Computed values

Formula & Symmetry & Method & Mean atomic volume [A^3/atom] & lab value \\
\hline
TiAu2Cu & P4/mmm & r2SCAN meta-GGA & 15.7 & - \\
SrMg$_2$As$_2$ & P$\bar{3}$m1 & HSE06 hybrid DFT & 25.0 & - \\
cubic CsPbBr$_3$ & - & r2SCAN meta-GGA & 41.8 & volume 40.45 Å³/atom (diffraction) \\
Sc$_6$GeTe$_5$ & C2/m & DFT (PBEsol) & 23.8 & - \\